DFT results

hexagonal HoMnO3 (space group P6_3cm) | r²SCAN+U, Reuss's bound at 300 K | bulk modulus B: 162 GPa
calcite-type BFeO3, using the r2SCAN+U-optimized structure | G0W0 from HSE06 | calculated min. direct gap: 4.87 eV
KBO2 (space group R-3c) | B3LYP | calculated E_g: 6.0 eV
Heusler Ni2TiGa (space group Fm-3m) | r²SCAN+rVV10 | net spin moment: 0.0 μB per atom
perovskite O3TiY (space group Pnma) | MS2 | average volume per atom: 12 Å³/atom; vs experimental value: volume 11.55 Å³/atom (293 K, diffraction)
HLi (space group Fm-3m) | revPBE+D3 | sound velocity, longitudinal: 11.2 km/s | transverse sound velocity: 7.78 km/s | Debye temperature: 1325 K; vs experimental value: longitudinal speed of sound 10.67 km/s (polycrystal, 298 K, 6Li isotope, ultrasound), transverse speed of sound 6.83 km/s (polycrystal, 298 K, 7Li isotope, Voigt average of single-crystal constants, ultrasound), Debye temperature 1135 K (from elastic constants, from ultrasonic elastic constants)
STl2 (space group R3) | DFT-r2SCAN | cell length a: 12.348 Å | cell length c: 18.781 Å; vs experimental value: a = 12.12, c = 18.175 Å (X-ray diffraction)
B11Li6O22Rb5 (space group C2), at the r2SCAN geometry | r²SCANh | calculated min. direct gap: 5.98 eV
H3O4P (space group P2_1/c) | LAK | formation enthalpy: -1.6 eV per atom; vs experimental value: formation enthalpy -1281 kJ/mol, or -1.66 eV/atom (298 K)
CdGe2Na2Se6 (space group Cc), structure relaxed with r2SCAN+rVV10 | HSE06 with spin-orbit coupling | calculated min. direct gap: 2.39 eV
rock-salt IRb | DFT-r2SCAN | cell length a: 7.400 Å; vs experimental value: a = 7.325 Å (NaCl structure, x-ray diffraction)
alpha-Sm | DFT-PBE | sound velocity, longitudinal: 3.02 km/s | transverse sound velocity: 1.76 km/s | Debye temperature: 179 K; vs experimental value: longitudinal speed of sound 2.89 km/s, transverse speed of sound 1.64 km/s, Debye temperature 147 K (calorimetric)
smithsonite (CO3Zn) | revTPSS | cell length a: 4.675 Å | cell length c: 15.031 Å; vs experimental value: a = 4.653 Å (smithsonite)
AlC3Ta4 MAX phase | rev-vdW-DF2 | orientation-averaged shear modulus G: 151 GPa | Young's modulus of a randomly oriented polycrystal: 376 GPa | orientation-averaged Poisson's ratio: 0.244 | elastic modulus C11: 462 GPa | elastic modulus C12: 136 GPa | elastic modulus C13: 145 GPa; vs experimental value: shear modulus 132 GPa (β, 413 MAX phase), Young's modulus 324 GPa (β, 413 MAX phase), Poisson's ratio 0.23 (β)
I3PbTl (space group Cmcm) | HSE06+D3 | calculated min. direct gap: 2.76 eV; vs experimental value: band gap 2.3 eV
α-Si2W | r²SCAN+rVV10 | cell length a: 3.206 Å | cell length c: 7.795 Å; vs experimental value: a = 3.212, c = 7.88 Å (tetragonal)